With DFT-PBEsol, we obtain for the scandium lutetium aluminum oxide ScLuAl2O6 in P21/c (under 6 GPa pressure) a volume of 10.5 Å³/atom.

With PET-MAD-S 1.6 (machine-learned potential), we obtain for TaW7 in C2/m a volume of 16.2 Å³/atom.

Calculations on TiTaRu2 in P4/mmm with DFT-PBEsol yield a volume of 14.8 Å³/atom.

With PBEsol+D3(BJ), we obtain for H2ZnSO5 in P-1 (-3.6% biaxial strain in the (100) plane) a volume of 8.9 Å³/atom. Experiment gives unstrained H2ZnSO5 (C2/c) a volume of 9.83 Å³/atom (diffraction).

Calculations on the molybdenum calcium sulfide Mo6CaS8 in R-3 with DFT (LDA) yield a volume of 17.4 Å³/atom.

With DFT-r2SCAN, we obtain for Pt4Ge3Si3 in P-6m2 (+2% uniaxial strain along [11-20]) a volume of 16.9 Å³/atom.

Calculations on beta-Cu2HgI4 in I-42m with GFN1-xTB (tight binding) yield a volume of 33.5 Å³/atom. As measured, it has a volume of 32.45 Å³/atom (diffraction).

With DFT (LDA), we obtain for the titanium oxide TiO2 in P63/mmc a volume of 23.7 Å³/atom. In experiments on TiO2 (P42/mnm), the volume is 10.40 Å³/atom (diffraction).

With DFT-r2SCAN, we obtain for ZrHfCN in Cm (+3% biaxial strain parallel to (010)) a volume of 12.8 Å³/atom.

With DFT-PBEsol, we obtain for the magnesium gallium nitride Mg3GaN in Pm-3m a volume of 15.4 Å³/atom.

With SevenNet-l3i5 (machine-learned potential), we obtain for the vanadium titanium silicide VTi2Si6 in Fmmm a volume of 13.7 Å³/atom.

With DFT (LDA), we obtain for Sc3BN4 in P3m1 a volume of 12.0 Å³/atom.

With DFT-PBEsol, we obtain for AuSbSSe in R3m (under 1 GPa pressure) a volume of 27.3 Å³/atom.

Calculations on Dy5Co2B6 in R-3m with DFT-PBE yield a volume of 15.0 Å³/atom.

With DFT-PBE, we obtain for the hafnium zirconium tantalum nitride HfZrTaN3 in P3m1 (under 10 GPa pressure) a volume of 11.2 Å³/atom.

With DFT-PBEsol, we obtain for ZrWN2 in P-6m2 a volume of 10.8 Å³/atom.